We ran GGA-PBEsol on the (11-20) surface of FeSb (P63/mmc) (8.0 Å film) and found that its electronic density of states near the Fermi level (within about 0.2 eV) is 1.363 states/eV per atom, its spin polarisation of the electronic states near the Fermi level is -63.43 % and its largest single-site spin moment (m_max) is 2.330 μB.
We ran SevenNet-l3i5 (machine-learned potential) on a neutral Sb interstitial (Sb_{i}) in In3AsSb2 (I-4m2, no. 119) (30-atom supercell, referenced to the pure elements) and found that its E_form is 1.8 eV.
We ran PET-MAD-S 1.6+D3(BJ) (machine-learned potential) on Al3In3P4As2 (Cm, no. 8) and found that its ΔEf is -0.5 eV/atom.
When the (100) surface of WGe2 (I4/mmm) (14.9 Å film) is calculated with GGA-PBEsol, the electronic density of states near the Fermi level (within about 0.2 eV) is 0.476 states/eV per atom.
When a thin (110)-oriented layer of PtAu (approximately 12 Å thick, {100} in cubic notation, with mercury replacing the outermost gold) is calculated with GGA-PBE, the mean distance to the closest neighbouring atom is 2.822 Å, the vertical distance between the top and bottom atoms is 10.74 Å and the distance from a substituted site to the nearest host atom in the film is 2.929 Å.
We ran GGA-PBEsol on the ZnTe(110) surface (film thickness 13.1 Å) and found that its electron affinity is 3.8 eV. Experiment gives ZnTe (cubic, F-43m) an electron affinity of 3.53 eV (298 K).
We ran HSE06@PBE on the PbSbAsO6(11-20) surface (P312, no. 149) (film thickness 5.2 Å) and found that its electron affinity is 3.6 eV.
We ran GGA-PBE on the BeSnAs2(11-20) surface (R3m, no. 160) (film thickness 7.9 Å) (remark: doubtful: it includes the strain energy of another functional's geometry) and found that its surface energy σ is 0.6 J/m^2.
When the Pd2Ni5(100) surface (C2/m, no. 12) (film thickness 12.0 Å) is calculated with LDA, the calculated band gap is 0.0 eV.
When an ultrathin sheet of BiSbSe2Te (R3m, no. 160) (2 monolayers) is calculated with MACE-MPA-0+D3(BJ) (machine-learned potential), the cleaving energy is 0.4 J/m^2.
We ran GGA-PBE on Ga at the Si position (Ga_{Si}) in willemite-II Si3N4 (I-43d, no. 220) (1 out of 12) (remark: doubtful) and found that its net spin magnetisation per cell is 0.999 μB.
When the (11-20) surface of Au2AlSn (P-6m2) (8.2 Å film) is calculated with LDA (remark: doubtful: it includes the strain energy of another functional's geometry), the surface energy σ is 1.0 J/m^2.
We ran GGA-PBEsol on a sheet of ZrSnS4 (P2/m) (3 layers) and found that its ionization energy is 6.5 eV.
When a neutral O interstitial in Ag5O6I (R-3c) (24-atom cell) is calculated with GGA-PBEsol, the net spin magnetisation per cell is 2.094 μB and the largest single-site spin moment (m_max) is 0.527 μB.
When the AlAs(110) surface (film thickness 12.2 Å) is calculated with PET-OMAD-S (machine-learned potential), the surface energy σ is 0.8 J/m^2.
When the SnS(010) surface (Pnma, no. 62) (film thickness 4.0 Å) is calculated with r²SCAN, the electron affinity is 3.8 eV. When SnS (Pnma) is measured, the electron affinity is 3.65 eV (single crystal, 300 K, XPS and IPES).
We ran GGA-PBE on Fe2Co3PtNi2 (Fmm2) and found that its net magnetic moment μ is 1.4 μB per atom.
We ran GGA-PBE on a neutral vacant N site (Va_{N}) in B1 ScN (N-rich environment, 32 atoms per supercell) and found that its E_form is 3.3 eV.
We ran GGA-PBEsol on the NaCl-type SnSe(001) surface (film thickness 9.0 Å) and found that its ionization energy is 4.3 eV. In experiments on SnSe (orthorhombic (GeS-type, Pnma)), the ionisation energy is 4.92 eV ((100) face, XPS secondary cut-off).
When MoO3 (Cmcm, no. 63) is calculated with r²SCAN, the mean atomic volume is 14 Å³/atom. Measurements on MoO3 (Pnma) find a volume of 12.69 Å³/atom (diffraction).
We ran PET-MAD-S 1.6 (machine-learned potential) on the MoP2(010) surface (Cmc21, no. 36) (film thickness 11.2 Å) and found that its surface energy σ is 1.4 J/m^2.
We ran HSEsol on a neutral vacant C site (Va_{C}) in tetragonal SrC2 (I4/mmm, no. 139) (periodic cell with 48 atoms) (remark: doubtful) and found that its calculated width of the largest electronic gap close to EF is 1.736 eV.
When Ca4SiI3Br (P-43m, no. 215) is calculated with LDA, the theoretical density is 3.172 g/cm³, the mean distance to the closest neighbouring atom is 2.965 Å, the lattice parameter a is 6.978 Å, the mean Br–neighbor distance (4 nearest neighbors) is 3.194 Å and the mean I–neighbor distance (4 nearest neighbors) is 3.083 Å.
When S at the Cl position (S_{Cl}) in AgCl (R-3m, no. 166) (12.5% S-doped, under -3% (111) epitaxial strain) is calculated with PBE+D2, the calculated width of the largest electronic gap close to EF is 0.688 eV and the calculated gap between the highest occupied and lowest unoccupied levels is 0.000 eV. When undoped AgCl (Fm-3m) is measured, the band gap is 3.0 eV.
When ordered W0.5Mo0.5Al5 (P312, no. 149) is calculated with r²SCAN, the electronic density of states near the Fermi level (within about 0.4 eV) is 0.183 states/eV per atom.
When the Ru(111) surface (Fm-3m, no. 225) (film thickness 10.9 Å) is calculated with GGA-PBE, the WF is 5.0 eV. When Ru (hcp, P63/mmc) is measured, the work function is 4.71 eV (298 K).
We ran PBE0@PBE on the MgZnSSe(11-20) surface (P3m1, no. 156) (film thickness 8.1 Å) and found that its electron affinity is 3.0 eV.
When Nb substituting for Ti in TiSi (Cmmm) (6.25% Nb) is calculated with PW91, the electronic density of states near the Fermi level (within about 0.4 eV) is 0.586 states/eV per atom.
When the wurtzite InAs(11-20) surface (P63mc, no. 186) (film thickness 8.5 Å) is calculated with LDA, the electron affinity is 4.2 eV. In experiments on InAs (F-43m), the electron affinity is 4.9 eV.
When the wurtzite CdTe(11-20) surface (film thickness 4.6 Å) is calculated with GGA-PBEsol, the mean distance to the closest neighbouring atom is 2.735 Å, the film thickness (nucleus to nucleus) is 2.784 Å and the closest atom–atom distance is 2.735 Å.
When the TiTaSi4(010) surface (Amm2, no. 38) (film thickness 3.5 Å) is calculated with r²SCAN, the surface energy σ is 2.1 J/m^2.
We ran PBE+D4 on the ordered Cs0.5Rb0.5H(11-20) surface (R-3m, no. 166) (film thickness 6.4 Å) and found that its electron affinity is 1.1 eV.